## Cu₂HgSnTeS₃ (Cm)
GW (G0W0@HSE06) results
calculated bandgap: 0.67 eV

## La₂PdO₅ (I4/m)
HSE06 hybrid DFT results
calculated bandgap: 0.42 eV

## xenotime-type EuAsO₄
HSE06 hybrid DFT results
calculated bandgap: 3.56 eV

## pyrochlore Y₂Ti₂O₇, at the r²SCAN equilibrium geometry
G0W0@PBE results
calculated bandgap: 4.60 eV

## Fr₃Co₂Cl₈ (R3̄m)
HSE06 hybrid DFT results
calculated bandgap: 0.49 eV

## Cs6I5 (C2/m)
r²SCAN+rVV10 results
calculated bandgap: 0.60 eV

## DyNiBi (F4̄3m)
GW (G0W0@r²SCAN) results
remark: 4f levels left out
calculated bandgap: 0.47 eV

## Cu2BeSnS4 (I-42m)
GW (G0W0@r²SCAN) results
calculated bandgap: 1.10 eV

## SrZnAsF (P4/nmm)
GW (G0W0@r²SCAN) results
calculated bandgap: 1.86 eV

## chalcostibite CuSbS2 (Pnma)
GW (G0W0@r²SCAN) results
calculated bandgap: 1.59 eV
lab value: band gap 1.5 eV (approximate)

## SrTiO₃ (P4mm)
GW (G0W0@r²SCAN) results
calculated bandgap: 3.49 eV
lab value: SrTiO3 (perovskite, Pm-3m): band gap 3.1 eV (indirect)

## BaBiPtO₆ (P312)
HSE06 hybrid DFT results
calculated bandgap: 0.68 eV

## enargite-type Cu₃PS₄, at the r²SCAN equilibrium geometry
G0W0@PBE results
calculated bandgap: 2.15 eV

## Ag₂CdF₆ (P1̄)
HSE06 hybrid DFT results
calculated bandgap: 2.86 eV

## Pb₂V₂O₅(SeO₃)₂ (P1̄), at the r²SCAN equilibrium geometry
G0W0@r²SCAN results
calculated bandgap: 4.04 eV
lab value: Pb2V2O5(SeO3)2 (triclinic): band gap 2.39 eV

## iron pyrite (FeS₂), at the r²SCAN equilibrium geometry
G0W0@PBE results
calculated bandgap: 0.80 eV

## Cs₂NaMnBr₆ (P3̄m1)
HSE06 hybrid DFT results
calculated bandgap: 0.26 eV

## Rb₃Ti₃O(PO₄)₃(P₂O₇) (Pca2₁), at the r²SCAN equilibrium geometry
G0W0@r²SCAN, plus r²SCAN's shift by spin-orbit coupling results
calculated bandgap: 5.00 eV
lab value: band gap 3.54 eV (orthorhombic, UV-Vis diffuse reflectance)

## SrAgF₆ (R3̄m)
HSE06 hybrid DFT results
calculated bandgap: 0.29 eV

## Ba3MgPt2O9 (P-3m1)
HSE06 hybrid DFT results
calculated bandgap: 0.45 eV

## Ba₄PS₂ (Cmcm)
HSE06 hybrid DFT results
calculated bandgap: 0.26 eV

## Sr₆TiRu₂O₁₂ (C2/m)
HSE06 hybrid DFT results
calculated bandgap: 1.47 eV

## CdCoTeO6 (P-31c)
HSE06 hybrid DFT results
calculated bandgap: 2.72 eV

## AgZn₂GaO₄ (I4̄2m)
GW (G0W0@r²SCAN) results
calculated bandgap: 2.09 eV

## LaBi₆O₄(PO₄)₄ (P1̄)
r2SCAN meta-GGA results
calculated bandgap: 0.80 eV

## Rb₂Cu₂TiS₄ (P4₂/mcm), at the r²SCAN equilibrium geometry
G0W0@HSE06 results
calculated bandgap: 3.15 eV
lab value: optical gap 2.19 eV (at an unstated temperature, from optical measurements)

## wurtzite ZnO (P63mc)
GW (G0W0@r²SCAN) results
calculated bandgap: 3.14 eV
lab value: band gap 3.2 eV (bulk)

## CdₓZn₁₋ₓSnAs₂ (x = 0.75) (I4̄2d), random alloy
HSE06 hybrid DFT results
calculated bandgap: 0.37 eV

## Ba₂TiO₃F (P4/nmm)
HSE06 hybrid DFT results
calculated bandgap: 1.70 eV

## Ra₄GdIr₃O₁₂ (R3̄m)
HSE06 hybrid DFT results
calculated bandgap: 1.10 eV

## YRh₄O₈ (R3̄m)
HSE06 hybrid DFT results
calculated bandgap: 0.40 eV

## AgAsSe₂ (R3̄m), at the r²SCAN equilibrium geometry
evGW0 results
calculated bandgap: 0.40 eV
lab value: AgAsSe2 (rocksalt (B1), Fm-3m): band gap 0.9 eV